Simulation summary

Task: estimate the r²SCAN+rVV10 result for rhombohedral NaScTe$_{2}$ [R$\bar{3}$m, no. 166].
Answer: volumetric mass density 4.72 g/cm^3, energy above the lowest-energy combination of other phases -95 meV atom⁻¹ and E$_{coh}$ 4.00 eV/atom

Q: What does r²SCAN+rVV10 give for Li2MgSnSe4 [I-42m]?
A: The net spin moment is 0.0 μB per atom.

Task: estimate the PBE result for tetragonal ZrNbSi [I4/mmm, no. 139].
Answer: net spin moment 0.0 μB per atom

Task: estimate the r2SCAN result for monoclinic Na$_{2}$CoFe$_{2}$O$_{5}$ [Cc, no. 9].
Answer: theoretical band gap E$_{g}$ 1.0 eV

Q: What does PBE give for tetragonal Y$_{2}$RhPt$_{5}$ [P4/mmm, no. 123]?
A: The formation energy per atom is -0.9 eV/atom.

Q: What does PBE give for tetragonal NaAlH$_{4}$?
A: The average volume per atom is 12 A^3/atom.
Experiment gives it a volume of 11.92 Å³/atom (diffraction).

Q: What does r²SCAN+rVV10 give for cubic KNa$_{2}$Sb [Fm$\bar{3}$m, no. 225]?
A: The volumetric mass density is 3.05 g/cm^3, the energy above the lowest-energy combination of other phases is -18 meV atom⁻¹ and the E$_{coh}$ is 2.08 eV/atom.

Task: estimate the a learned potential, Reuss's bound at 300 K, on a structure that the potential relaxed and DFT didn't result for monoclinic Tl$_{2}$HgI$_{4}$ [P2$_{1}$, no. 4].
Answer: MLFF Reuss bound on the bulk modulus at T = 300 K 12.2 GPa

Q: What does r²SCAN+rVV10 give for orthorhombic LiTlPo [Pnma, no. 62]?
A: The formation energy per atom is -0.6 eV/atom.

Task: estimate the PBE result for CsBa2Ta3O10 [P4/mmm].
Answer: net spin moment 0.0 μB per atom

Q: What does r2SCAN give for hexagonal SrGa$_{2}$ [P6/mmm, no. 191]?
A: The volumetric mass density is 4.89 g/cm^3, the energy above the lowest-energy combination of other phases is -54 meV atom⁻¹, the E$_{coh}$ is 3.09 eV/atom and the N(E$_{F}$) is 0.38 per eV per atom.

Q: What does r²SCAN+rVV10 give for triclinic UO(OH)Cl·H$_{2}$O [P1, no. 1]?
A: The volumetric mass density is 5.54 g/cm^3 and the E$_{coh}$ is 4.78 eV/atom.

Task: estimate the r2SCAN result for monoclinic Li$_{2}$IrO$_{4}$ [P2/c, no. 13].
Answer: average volume per atom 11 A^3/atom

Q: What does HSE06 give for trigonal CsAgF$_{2}$ [P3$_{1}$21, no. 152]?
A: The theoretical band gap E$_{g}$ is 3.3 eV.

Q: What does PBE give for hexagonal Sm$_{7}$Rh$_{3}$ [P6$_{3}$mc, no. 186]?
A: The formation energy per atom is -0.5 eV/atom.

Task: estimate the r²SCAN+rVV10 result for triclinic Li$_{2}$ZnIn$_{2}$S$_{5}$ [P$\bar{1}$, no. 2].
Answer: net spin moment 0.0 μB per atom

Q: What does PBE give for tetragonal Tl$_{4}$SnTe$_{3}$ [I4/mcm, no. 140]?
A: The formation energy per atom is -0.3 eV/atom.

Q: What does r²SCAN+rVV10 give for orthorhombic Li$_{2}$MgBr$_{4}$ [Cmmm, no. 65]?
A: The bulk elastic modulus is 25 GPa.

Task: estimate the r2SCAN result for hexagonal La$_{5}$Bi$_{3}$Br [P6$_{3}$/mcm, no. 193].
Answer: formation energy per atom -1.3 eV/atom

Task: estimate the PBEsol result for hexagonal LaNi$_{2}$Ru$_{3}$ [P6/mmm, no. 191].
Answer: volumetric mass density 9.91 g/cm^3 and N(E$_{F}$) 1.15 per eV per atom

Task: estimate the r²SCAN0 result for Cs(PF6)Ne2 [Fm-3m].
Answer: net spin moment 0.0 μB per atom

Task: estimate the r²SCAN+rVV10 result for rhombohedral Bi$_{2}$ScTe$_{3}$Cl$_{3}$ [R$\bar{3}$, no. 148].
Answer: average volume per atom 32 A^3/atom

Q: What does r2SCAN give for monoclinic BaTiS$_{3}$ [Cm, no. 8]?
A: The net spin moment is 0.0 μB per atom.

Q: What does HSE06 give for cubic Ra$_{2}$RuH$_{6}$ [Fm$\bar{3}$m, no. 225]?
A: The theoretical band gap E$_{g}$ is 3.1 eV.